Within PBEsol, Nb1 Ti2 Zn1 [Fm3̄m, cubic] is found to have a bulk modulus of 137 GPa.
Within SevenNet-l3i5 (machine-learned potential), HfSe [F-43m] is found to have a formation energy of -0.4 eV per atom.
Within r²SCAN, C1 Ga1 O1 Y1 [P6₃mc, hexagonal] is found to have a hole mass (harmonic mean over directions) of 0.472 m_e.
Within HSE06, Ga3 Ir2 [P3̄m1, trigonal] is found to have a density of states within about 0.2 eV of the Fermi level of 0.414 states/eV per atom, a shear modulus (Hill average) of 61.21 GPa, a Young's modulus (Hill average) of 165.7 GPa, an elastic constant C11 of 276.2 GPa, an elastic constant C12 of 137.4 GPa and an elastic constant C13 of 136.2 GPa.
Within MS0, Fe1 Na1 S2 [C2/m, monoclinic] (remark: not the ground state; doubtful: it relaxed to a cell whose proportions differ from the given one's by over 8%) is found to have a density of states within about 0.4 eV of the Fermi level of 0.394 states/eV per atom.
HgGa4P4Se [R3m] was studied in PET-MAD-S 1.6 (machine-learned potential), where its volume equals 22 Å³ per atom.
Within r²SCAN, B1 Cl2 K1 Se3 Zn2 [R32, rhombohedral] is found to have a formation energy of -1.0 eV per atom.
Ga2SeS [Pmn21] was studied in r²SCAN, where its density equals 4.235 g/cm³, its mean distance to the nearest neighbour equals 2.355 Å, its lattice constant a equals 3.748 Å, its lattice constant c equals 9.207 Å and its mean distance from the Ga site to its 4 nearest neighbours equals 2.406 Å.
Mg4CdS5 [I-4m2] was studied in HSE06, where its calculated smallest direct gap equals 3.743 eV and its hole mass (harmonic mean over directions) equals 0.808 m_e.
Within PBEsol, Mg1 O5 Ti1 Zr1 [Cmc2₁, orthorhombic] is found to have a mean electronic relative permittivity of 4.503 and a long-wavelength refractive index (mean over directions) of 2.122.
hexagonal BN (uniaxial strain ε = +3.6% along [11̄00]) was studied in GW (G₀W₀@HSE06), where its calculated smallest direct gap equals 6.681 eV. Experimentally, BN (hexagonal (layered), P63/mmc) has a smallest direct gap of 6.42 eV (film, 300 K, photocurrent excitation spectroscopy).
alpha-SnS [Pnma] (at 2 GPa) was studied in r²SCAN, where its volume equals 24 Å³ per atom. Experiment gives SnS (Pnma) at ambient pressure a volume of 24.31 Å³/atom (diffraction).
ThCr2Si2-type LaCo2P2 [I4/mmm] (at 6 GPa) was studied in PBEsol (remark: without LO-TO splitting), where its highest zone-center phonon frequency equals 401 cm⁻¹. As measured, LaCo2P2 (I4/mmm) at ambient pressure has a highest zone-centre phonon of 347.6 cm⁻¹ (single crystal, Raman).
Within MACE-MPA-0 (machine-learned potential), AgTlSTe [I212121] is found to have a lowest optical phonon at the zone centre (negative if imaginary) of 32.93 cm⁻¹.
O12 Te1 Y6 [R3̄, rhombohedral] was studied in SevenNet-l3i5 (machine-learned potential), where its formation energy equals -3.1 eV per atom.
fluorite-type PtAl2 [Fm-3m] (-1.2% uniaxial strain along [111]) was studied in r²SCAN, where its lowest optical phonon at the zone centre (negative if imaginary) equals 238.1 cm⁻¹.